formula  symmetry  case  measured  theory  remark  result
NiAgI4  C2  -  -  PBEsol  -  volume 34 Å³/atom
C3H12BN  R3m  pressure: 3 GPa  -  rVV10  -  harmonic mean of the directional hole effective masses 2.520 m_0
Pt7Co  Fm-3m  -  -  SevenNet-0 (machine-learned potential)  -  formation enthalpy 0.0 eV atom⁻¹
fcc In  -  -  In (I4/mmm): volume = 26.14 Å³/atom (diffraction)  LDA  -  volume 25 Å³/atom
NiSc5Mg4  P4/mmm  -1% axial strain in the [001] direction  -  PBEsol  -  calculated E_gap 0.0 eV
Al8P5As3  Amm2  keeping the Al8P5Sb3 lattice  -  r²SCAN  doubtful  electron effective mass 0.34 m_0
Au2N4TeSe  P-1  P-1 configuration, 67% heteroatomic pairs  -  r2SCAN+D3(BJ)  -  formation enthalpy 0.0 eV atom⁻¹
Y2ZnSnN4  Pm  -  -  LDA  doubtful: the gap is so narrow that the bands may be crossed or inverted  calculated E_gap 0.1 eV
InAu6Ge  I4/mmm  -  -  LAK  -  calculated E_gap 0.0 eV
Sn2VS6  R-3  -  -  rVV10  -  compression modulus 41 GPa
PdSeBr  C2/m  on the lattice of PdSBr  -  evGW0@r2SCAN  -  calculated E_gap 1.7 eV
Hg2GeS4  I-42m  -  -  r²SCAN  -  energy at which optical absorption first reaches 10 per micrometre 2.539 eV; reflectance (589 nm) 24.80 %; refractive index at 589 nm 2.962; extinction coefficient k at 589 nm 0.242; refractive index at 193 nm 2.252; extinction coefficient k at 193 nm 1.468
CrMgRbF6  P312  -  -  PBEsol  -  volume 16 Å³/atom
AlZnLa  P63mc  keeping the LaZnIn lattice  -  PBEsol  -  D(E) averaged from about 0.2 eV below to about 0.2 eV above E_F 0.266 states/eV per atom
Ca2LiAuIn4  Amm2  on the lattice of Sr2LiAuIn4  -  r²SCAN  -  calculated E_gap 0.0 eV
RbBrF6  R-3m  -  -  r²SCAN  -  elastic stiffness constant C33 32.50 GPa; elastic stiffness constant C44 5.69 GPa; Poisson's ratio from the Hill-averaged bulk and shear moduli 0.314; longitudinal wave velocity of the polycrystalline aggregate 2.803 km/s; isotropic aggregate V_S 1.459 km/s; θ_D from the mean sound velocity 190.0 K
VGe2  P6222  (0001) plane strained biaxially by +2%  -  r²SCAN  -  (0001) out-of-plane strain -0.712 %
CoPbF4  C2/m  -  -  r²SCAN  -  net magnetization 0.5 μB per atom
AgLi3Cl4  R3m  -  -  r²SCAN  -  calculated minimum vertical band gap 3.176 eV
C10H6O6  C2/c  pressure: 6 GPa  C10H6O6 (C2/c) at ambient pressure: volume = 10.47 Å³/atom (296 K, diffraction)  rVV10  -  volume 8 Å³/atom
AlFeSc2C  P4/mmm  pressure: 12 GPa  -  r²SCAN  -  volume 14 Å³/atom
Cu2ZnTiTe4  Aem2  -  -  PBEsol  -  D(E) averaged from about 0.4 eV below to about 0.4 eV above E_F 0.543 states/eV per atom; DOS spin polarization near E_F 17.52 %; highest spin magnetic moment among all atomic sites 0.176 μB
cubic CdRbCl3  Pm-3m  -  CdRbCl3 (Pnma): volume = 26.90 Å³/atom (diffraction)  MACE-MPA-0 (machine-learned potential)  -  volume 30 Å³/atom
SrCoCuZn  R3m  -  -  PBEsol  -  volume 19 Å³/atom